At the PET-OMAD-S+D3(BJ) (machine-learned potential) level, ordered AlP0.5As0.5 (P3m1) shows a cell volume per atom of 21.1 Å^3/atom.
According to DFT (PBEsol), LaYRu6Si4 (Pmmm) (-2% biaxial strain in the (010) plane) has a cell volume per atom of 15.7 Å^3/atom.
At the SevenNet-l3i5 (machine-learned potential) level, AgInS2 (Pna21) shows a cell volume per atom of 25.4 Å^3/atom. Experimentally, it has a volume of 24.22 Å³/atom (diffraction).
At the DFT (PBE) level, cubic barium difluoride (Fm-3m) (-0.8% uniaxial strain along [111]) (remark: doubtful) shows a cell volume per atom of 20.2 Å^3/atom. When unstrained BaF2 (Fm-3m) is measured, the volume is 19.86 Å³/atom (diffraction).
At the DFT (PBE) level, SnSiC2 (P-4m2) (+1.6% uniaxial strain along [100]) shows a cell volume per atom of 13.3 Å^3/atom.
At the DFT (PBEsol) level, zircon-type ScPO4 (I41/amd) (+1.5% uniaxial strain along [110]) shows a cell volume per atom of 10.5 Å^3/atom. In the lab, unstrained ScPO4 (I41/amd) shows a volume of 10.43 Å³/atom (diffraction).
According to WC, NbVC2 (R-3m) has a cell volume per atom of 10.0 Å^3/atom.
At the r²SCAN+rVV10 level, Ge2GaSbTe5 (R3m) shows a cell volume per atom of 28.7 Å^3/atom.
At the DFT (PBEsol) level, CdZn3O4 (Cm) shows a cell volume per atom of 12.9 Å^3/atom.
At the DFT (PBEsol) level, ordered SnS0.5Te0.5 (P4/mmm) shows a cell volume per atom of 27.7 Å^3/atom.
According to rev-vdW-DF2, SnPb4SSe4 (I4mm) has a cell volume per atom of 28.4 Å^3/atom.
According to PW91, antifluorite dimagnesium plumbide (-3% uniaxial strain along [001]) has a cell volume per atom of 27.4 Å^3/atom. In the lab, unstrained Mg2Pb (Fm-3m) shows a volume of 26.62 Å³/atom (diffraction).
According to DFT (PBEsol), AlB4Sb5 (R3m) has a cell volume per atom of 19.8 Å^3/atom.
At the PBE+D3(BJ) level, NbMo2WS8 (Imm2) shows a cell volume per atom of 17.6 Å^3/atom.
According to GFN1-xTB (tight binding), rock-salt GaN (Fm-3m) has a cell volume per atom of 11.0 Å^3/atom. Experiment gives GaN (P63mc) a volume of 11.52 Å³/atom (diffraction).
According to MACE-MPA-0 (machine-learned potential), IrCu (Cmmm) has a cell volume per atom of 13.7 Å^3/atom.